DFT results

* calcium barium zirconium oxide (CaBaZr2O6) in P4/mmm, no. 123: r2SCAN (remark: doubtful) directional harmonic mean hole mass ⟨1/m_h*⟩⁻¹ 1.280 m0
* cubic perovskite SrTiO3, uniaxial strain ∥ [111]: +1.6%: rigid-ion Morse (force field) lowest optical-branch frequency at the BZ center (negative for an imaginary mode) 156.1 cm^-1
* δ′-LiAl3 in Pm-3m, no. 221, uniaxial strain ∥ [111]: +1.5%: PBE+D3 atomic volume 15.9 Å³ per atom
* titanium sulfide (TiS) in P-6m2, no. 187: PBE mean Fermi speed 2.135 10⁵ m/s
* SbNbTe4 in Cmmm, no. 65: LDA atomic volume 31.8 Å³ per atom
* lithium iron telluride (Li2FeTe2) in P-4m2, no. 115, opposite spins on successive (100) layers: PBE maximum spin magnetic moment on a single atom 3.150 μ_B, ΔE relative to the FM-initialized calculation -54.58 meV per Fe atom
* tantalum molybdenum nitride (TaMoN2) in P-6m2, no. 187: PET-OMAD-S (machine-learned potential) atomic volume 10.3 Å³ per atom
* niobium phosphide (NbP2) in C2/m, no. 12: PBEsol atomic volume 15.6 Å³ per atom
* Hf-Ir compound HfIr3 in Pm-3m, no. 221: optB88-vdW bulk elastic modulus 281 GPa [experimental value: bulk modulus 297.9 GPa (sound velocity)]
* Ba2H3NO6 in P-62m, no. 189, ε_biax = +1.2% in the (0001) plane: WC atomic volume 13.0 Å³ per atom [experimental value: unstrained Ba2H3NO6 (P-62m): volume 13.09 Å³/atom (150 K, diffraction)]
* ScAlN2 in P-6m2: PBEsol unit cell dimension a 3.516 angstrom, lattice parameter c 4.329 angstrom, D_calc 3.580 g cm⁻³, average nearest-neighbor distance 2.030 angstrom
* Zr4C3N in R-3m, no. 166: PBE (remark: doubtful: it includes the strain energy of another functional's geometry) E_f -1.15 eV atom⁻¹
* cobalt aluminum oxide (CoAlO3) in R-3, no. 148, pressure: 3 GPa: PBE (remark: doubtful) directional harmonic mean hole mass ⟨1/m_h*⟩⁻¹ 4.260 m0
* HfTiO4 in I41md, at 15 GPa: BLYP directional harmonic mean hole mass ⟨1/m_h*⟩⁻¹ 2.099 m0
* hafnium tungsten aluminum carbide (Hf2W2AlC3) in P-3m1, no. 164, ε_biax = +3% in the (0001) plane: SevenNet-l3i5 (machine-learned potential) atomic volume 13.9 Å³ per atom
* barium palladium antimonide (BaPd2Sb2) in P4/mmm, no. 123, ε_biax = +1% in the (001) plane: PBEsol strain component in the direction normal to (001) -0.813 %
* HgGeSeTe in P4/mmm, no. 123: PBEsol D_calc 8.111 g cm⁻³, average nearest-neighbor distance 2.881 angstrom, unit cell dimension a 4.074 angstrom, lattice parameter c 5.918 angstrom, average of the 6 shortest interatomic distances from the Ge site 2.907 angstrom
* low-temperature monoclinic BaBiO3 in P21/c: WC (remark: doubtful: it includes the strain energy of another functional's geometry) E_f -1.88 eV atom⁻¹
* Hf4Al2CN in P-3m1, no. 164: PBE E_f -0.90 eV atom⁻¹
* Sc2Ge3Te6 in R3m, no. 160: LDA atomic volume 26.8 Å³ per atom
* zinc tin arsenide (ZnSnAs2) in I-42d, no. 122, same cell size and shape as ZnGeAs2: PET-OMat-S (machine-learned potential) Hill-averaged shear modulus G_H 27.79 GPa, VRH Young's modulus 75.36 GPa, elastic stiffness constant C11 109.4 GPa, elastic stiffness constant C12 74.98 GPa, elastic stiffness constant C13 76.72 GPa, elastic stiffness constant C33 106.9 GPa [experimental value: unstrained ZnSnAs2 (I-42d): Young's modulus 98 GPa]
* titanium molybdenum nitride (TiMoN2) in P63/mmc, no. 194, ε_biax = +2% in the (0001) plane, all other strains zero: PET-OMAD-S (machine-learned potential) strain energy per atom 15.70 meV per atom, average in-plane stress (σ_xx + σ_yy)/2 (tensile > 0) 12.53 GPa
* AuNiPdSn in P3m1, -3% biaxial strain in the (11-20) plane: PBE (remark: doubtful: the k-mesh, or the interpolation on it, may be too coarse) DOS within ~0.2 eV of E_F 0.495 states/eV per atom
* MgReSbBi in I4/mmm: MACE-MPA-0 (machine-learned potential) E_f 0.37 eV atom⁻¹